Simulation summary

compound, symmetry, system, theory, remark, result, observed
AlTi2InSb4, No. 160, -, AM05, -, density of states within about 0.2 eV of the Fermi energy 0.637 states/eV per atom; spin polarisation near the Fermi level -9.22 %; maximum spin magnetic moment on a single atom 0.873 Bohr magnetons, -
FeBaO3, No. 221, "(001) biaxial strain, ε_∥ = -2.25%, ε_⊥ = 0", BEEF-vdW, -, frequency of the lowest Γ-point optical mode (negative values denote imaginary frequencies) 133.9 cm-1, -
hexagonal titanium diboride, -, -, DFT (r2SCAN), -, atomic volume 8.5 Å³/atom, volume = 8.59 Å³/atom (diffraction)
SnNi6Ta, No. 123, -, hybrid DFT (HSE06), without LO-TO splitting, maximum zone-center phonon frequency (no LO-TO splitting) 260 cm-1, -
c-boron nitride, -, under biaxial strain of +0.8% in the (110) plane, HSE06+BSE, -, n_BSE(589 nm) 2.248, "unstrained BN (F-43m): refractive index = 2.1 (300 K, infrared)"
CdAg2GeS2Se2, No. 42, -, WC, -, formation energy per atom -0.27 eV per atom, -
Ni2ZrMg, No. 225, +0.75% [001]/[110] shear strain, PET-MAD-S 1.6 (machine-learned potential), -, frequency of the lowest Γ-point optical mode (negative values denote imaginary frequencies) 95.04 cm-1, -
InCoMn2, No. 216, -, hybrid DFT (HSE06), not the ground state, theoretical E_g 0.00 eV, -